{"compound": "SrNiSb", "space_group": "P-6m2", "system": "compare: mixture", "method": "LDA", "volume in the local-density approximation [Å³ per atom]": 23.64, "E_f (LDA) [eV atom⁻¹]": -0.676}
{"compound": "CaAu2Ge2", "space_group": "I4/mmm", "system": "compare: mixture", "expt.": "volume 20.08 Å³/atom (diffraction)", "method": "LDA", "volume in the local-density approximation [Å³ per atom]": 19.48, "E_f (LDA) [eV atom⁻¹]": -0.499}
{"compound": "PtZnSi", "space_group": "F-43m", "system": "compare: structure", "method": "LDA", "volume in the local-density approximation [Å³ per atom]": 15.77, "E_f (LDA) [eV atom⁻¹]": -0.457}
{"compound": "CaMg2Bi2", "space_group": "P6_3/mmc", "system": "compare: structure", "expt.": "CaMg2Bi2 (P-3m1): volume 29.57 Å³/atom (173 K, diffraction)", "method": "LDA", "volume in the local-density approximation [Å³ per atom]": 29.02, "E_f (LDA) [eV atom⁻¹]": -0.567}